DFT results

Task: estimate the PBE result for Ti4Co2Si2Ge3 (space group Ibam).
Answer: lattice constant a 7.689 Å, lattice constant b 16.12 Å and lattice constant c 5.048 Å

Q: What does MACE-MPA-0 (machine-learned potential) give for SnPbBa2O6 (space group P4/mmm)?
A: The shear modulus (Hill average) is 66.91 GPa, the Young's modulus (Hill average) is 168.6 GPa, the elastic constant C11 is 204.9 GPa, the elastic constant C12 is 80.85 GPa, the elastic constant C13 is 66.27 GPa and the elastic constant C33 is 217.0 GPa.

Q: What does GFN1-xTB (tight binding) give for ordered Sn0.1Ge0.2Si0.7 (space group R3m) ((0001)-plane biaxial strain: +1.5%) (remark: doubtful: the gap is so narrow that the bands may be crossed or inverted)?
A: The calculated smallest direct gap is 0.586 eV.

Q: What does PBE give for Al8Cu2PtRu (space group C2) ((001)-plane biaxial strain: +0.5%)?
A: The lattice constant a is 7.980 Å, the lattice constant b is 6.075 Å, the lattice constant c is 7.850 Å, the density is 5.681 g/cm³, the mean distance to the nearest neighbour is 2.556 Å and the shortest distance from Cu to its first shell of neighbours is 2.514 Å.

Q: What does PBEsol give for TiZrCr2N4 (space group Pmm2)?
A: The volume is 9.6 Å³ per atom.

Q: What does PBE give for AlGa2NAs2 (space group I-4m2)?
A: The bulk modulus is 81 GPa.

Q: What does PBE give for ordered CdS0.5Se0.5 (space group R-3m)?
A: The elastic constant C44 is 32.25 GPa, the Poisson's ratio (Hill average) is 0.303, the longitudinal speed of sound in a polycrystal is 4.123 km/s, the transverse speed of sound in a polycrystal is 2.193 km/s and the elastic Debye temperature is 259.6 K.

Task: estimate the PBEsol result for Ba3AgN (space group P6_3/mmc).
Answer: volume 32.5 Å³ per atom

Q: What does HSE06@PBE give for WSeTe (space group P-6m2)?
A: The calculated band gap is 1.14 eV.

Task: estimate the PBE+U result for Mn2LiF6 (space group P321).
Answer: lattice constant a 8.843 Å and lattice constant c 4.750 Å

Q: What does MACE-MPA-0 (machine-learned potential) give for KI (space group Pm-3m) (remark: without LO-TO splitting)?
A: The highest zone-center phonon is 70 cm⁻¹.
Experimentally, KI (Fm-3m) has a highest zone-centre phonon of 101 cm⁻¹ (film, far-infrared transmission).

Q: What does PET-OMat-S (machine-learned potential) give for Ta4VC5 (space group R-3m)?
A: The volume is 10.8 Å³ per atom.